Simulation summary

compound; symmetry; case; observed; theory; remark; result
Ti4ZnInO2 (titanium zinc indium oxide); P-6m2; -2.4% biaxial strain in the (10-10) plane; -; HISS; -; calculated VBM–CBM gap 0.00 eV
Co1 Cs2 Ni1 Pd1 S4; C2/m; -; -; LDA+U; -; maximum site-projected spin moment 2.000 Bohr magnetons
La2Pt2Zn intermetallic; C2/m; -; -; HSEsol; -; DOS within ~0.4 eV of E_F 0.483 states/eV per atom
Al2PSb; R3m; at 1 GPa; -; SOGGA11-X; -; calculated minimum direct energy gap 2.774 eV
O2 Si1; P2_1/c; -0.8% biaxial strain in the (001) plane; unstrained O2 Si1 (amorphous, fused silica): band gap = 9.0 eV (298 K); optPBE-vdW; -; calculated VBM–CBM gap 5.61 eV
Na2PtF6 (sodium platinum fluoride); Fm-3m; -; -; HSE06 hybrid DFT; -; calculated VBM–CBM gap 4.85 eV
IrRhCdPb; F-43m; -; -; GGA-PBEsol; -; lowest optical phonon frequency at Γ (imaginary shown as negative) 107.6 cm⁻¹
Ba2LaTaO6 (barium lanthanum tantalum oxide); R-3; +2.4% biaxial strain in the (10-10) plane, other dimensions held; -; HSE06 hybrid DFT; -; lowest optical phonon frequency at Γ (imaginary shown as negative) 29.86 cm⁻¹
Hf2 Pt1 S1 Se5; P3m1; at 4 GPa; -; rVV10; -; DOS within ~0.2 eV of E_F 0.108 states/eV per atom
In2O3 (indium oxide); R-3; +0.75% shear strain between [11-20] and [1-100]; -; GGA-PBEsol; -; lowest optical phonon frequency at Γ (imaginary shown as negative) 107.7 cm⁻¹
MnFe2Al intermetallic; Fm-3m; -; -; r2SCAN meta-GGA; not the ground state; cell volume per atom 12.4 Å³ per atom
Li2TaNbO6; Amm2; -; -; revTPSS; -; formation energy from the elements -2.38 eV atom⁻¹
K2CuAuO4; Amm2; -; -; GGA-PBEsol; without LO-TO splitting; maximum zone-center phonon frequency (no LO-TO splitting) 633 cm⁻¹
Ge1 O1 V2; R3m; -; -; GGA-PBEsol; doubtful: the cell is unstable against strain in DFT; "c11 194.3 GPa; c12 294.0 GPa; c13 121.5 GPa; c33 435.6 GPa; c44 -293.0 GPa"
C4 Hf2 Mo1 Si1; P3m1; -; -; r2SCAN meta-GGA; -; "lattice parameter a 3.344 Å; c-axis length 11.28 Å; density 8.046 g cm⁻³; mean nearest-neighbour distance 2.003 Å; minimum first-shell distance around C 1.890 Å; longest C bond length in the first coordination shell 2.209 Å"
Bi1 Sb3 Sc4 Te4; I4mm; on the lattice of Sc4BiSb3Se4; -; vdW-DF-C09; -; DOS within ~0.4 eV of E_F 0.413 states/eV per atom
CsVS2 (cesium vanadium sulfide); C2/c; on the lattice of CsVSe2; -; GGA-PBEsol; without LO-TO splitting; maximum zone-center phonon frequency (no LO-TO splitting) 454 cm⁻¹
Ba3Ca2Bi2O2; P-4m2; -; -; MACE-MPA-0 (machine-learned potential); -; cell volume per atom 31.7 Å³ per atom
Co6Zn3Sn2Pb intermetallic; Immm; -; -; TM; -; total magnetic moment per atom 0.23 Bohr magnetons per atom
CdGa2Te4 (cadmium gallium telluride); P-42m; -; CdGa2Te4 (I-4): volume = 31.32 Å³/atom (diffraction); GGA-PBEsol; -; cell volume per atom 31.4 Å³ per atom
Sc2InAl3N6 (scandium indium aluminum nitride); P3m1; on the lattice of Sc2GaAl3N6; -; DFT-LDA; -; calculated minimum direct energy gap 1.839 eV
ScZn3GaO6; R3m; -; -; GGA-PBEsol; without LO-TO splitting; maximum zone-center phonon frequency (no LO-TO splitting) 639 cm⁻¹
MgCd3TeS3; Cm; -; -; HSE06 hybrid DFT; -; formation energy from the elements -0.89 eV atom⁻¹
Ge1 Hf1 Te1; P4/nmm; -; volume = 21.22 Å³/atom (diffraction); MS-PBEl; -; cell volume per atom 20.9 Å³ per atom